First-principles data

With DFT-r2SCAN, we obtain for Co3Ni2BeGe3 (P63/mmc) a volume of 11.4 Å³/atom. With DFT-r2SCAN, we obtain for tetragonal YMgAu<sub>2</sub>Sn<sub>2</sub> (P-4m2) a volume of 23.9 Å³/atom. Calculations on trigonal Mg<sub>3</sub>In<sub>6</sub>SnTe<sub>6</sub>I<sub>8</sub> (P3m1) with r2SCAN+rVV10 yield a volume of 35.9 Å³/atom. Calculations on Si5Se (Cmcm) with r2SCAN+rVV10 yield a volume of 21.4 Å³/atom. With DFT-r2SCAN, we obtain for triclinic CuZn<sub>14</sub>Al<sub>9</sub>V<sub>8</sub>N<sub>32</sub> (P1) a volume of 11.1 Å³/atom. Calculations on tetragonal BaLa<sub>2</sub>SiO<sub>3</sub>N<sub>2</sub> (P4/mbm) with r2SCAN+rVV10 yield a volume of 14.8 Å³/atom. Calculations on hollandite IrO<sub>2</sub> with DFT-r2SCAN yield a volume of 13.3 Å³/atom. Experimentally, IrO2 (P42/mnm) has a volume of 10.68 Å³/atom (diffraction). With DFT-r2SCAN, we obtain for orthorhombic BaHfTi<sub>3</sub>N<sub>5</sub> (Cmcm) a volume of 13.1 Å³/atom. Calculations on monoclinic AgIn<sub>23</sub>Sb<sub>8</sub>S<sub>48</sub> (Pm) with HSEsol yield a volume of 22.9 Å³/atom. With DFT-r2SCAN, we obtain for orthorhombic La<sub>5</sub>Si<sub>4</sub> (Pnma) a volume of 28.3 Å³/atom. In the lab, La5Si4 (P41212) shows a volume of 27.78 Å³/atom (diffraction). With DFT-r2SCAN, we obtain for Ni9Be3Si4 (P4/mmm) a volume of 10.0 Å³/atom. With r2SCAN+rVV10, we obtain for orthorhombic VSbO<sub>5</sub> (P2<sub>1</sub>2<sub>1</sub>2<sub>1</sub>) a volume of 15.0 Å³/atom. Calculations on rhombohedral Ti<sub>8</sub>Ru<sub>13</sub>Ge<sub>7</sub> (R3m) with DFT-r2SCAN yield a volume of 13.9 Å³/atom. With DFT-r2SCAN, we obtain for orthorhombic CoAl<sub>3</sub>Si<sub>2</sub>O<sub>10</sub> (Pca2<sub>1</sub>) a volume of 10.3 Å³/atom. Calculations on monoclinic CdZn<sub>3</sub>Be<sub>4</sub>Se<sub>8</sub> (Pm) with DFT-r2SCAN yield a volume of 20.5 Å³/atom. With r2SCAN+rVV10, we obtain for monoclinic ScAgC<sub>6</sub>Te<sub>2</sub> (P2<sub>1</sub>/m) a volume of 16.7 Å³/atom. Calculations on orthorhombic AcHfPS<sub>2</sub> (Pnma) with rev-vdW-DF2 yield a volume of 23.7 Å³/atom. Calculations on trigonal Mg<sub>5</sub>Ti<sub>2</sub>Nb<sub>2</sub>C<sub>3</sub>O<sub>6</sub> (P-3m1) with r2SCANh yield a volume of 9.9 Å³/atom. With r2SCAN+rVV10, we obtain for MgBeTe2 (Pmc21) a volume of 27.6 Å³/atom. Calculations on Ge5NbOF15 (P1) with r2SCAN+rVV10 yield a volume of 13.7 Å³/atom. With DFT-r2SCAN, we obtain for Ru3B (P63/mcm) (no spin) a volume of 12.2 Å³/atom. Calculations on monoclinic Ni<sub>3</sub>CdB<sub>2</sub> (C2/m) with DFT-r2SCAN yield a volume of 10.1 Å³/atom. With DFT-r2SCAN, we obtain for orthorhombic IrGeAs (Pmn2<sub>1</sub>) a volume of 17.1 Å³/atom. With vdW-DF-cx, we obtain for rhombohedral BSe (R3m) a volume of 16.2 Å³/atom. Calculations on monoclinic Nb<sub>5</sub>C<sub>2</sub> (C2/c) with DFT-r2SCAN yield a volume of 14.8 Å³/atom. With r2SCAN+rVV10, we obtain for MgZrSb2 (R-3m) a volume of 25.5 Å³/atom. With r2SCAN+rVV10, we obtain for cubic Ru<sub>3</sub>Ga<sub>2</sub>As<sub>5</sub> (I-43m) a volume of 16.1 Å³/atom. With DFT-r2SCAN, we obtain for orthorhombic Ba<sub>2</sub>AgO(PO<sub>4</sub>) (Pbcm) a volume of 17.2 Å³/atom. Calculations on cubic EuTiO<sub>3</sub> (Pm-3m) with DFT-r2SCAN yield a volume of 11.9 Å³/atom. In the lab, EuTiO3 (Pm-3m) shows a volume of 11.91 Å³/atom (diffraction). With DFT-r2SCAN, we obtain for Si4O8Se (P1) a volume of 15.7 Å³/atom. With r2SCAN+U, we obtain for rhombohedral NaNi<sub>2</sub>Al<sub>2</sub>Ge<sub>2</sub>SbO<sub>12</sub> (R3) a volume of 9.7 Å³/atom. Calculations on monoclinic ScSbSe<sub>3</sub> (C2/c) with r2SCAN+rVV10 yield a volume of 27.4 Å³/atom.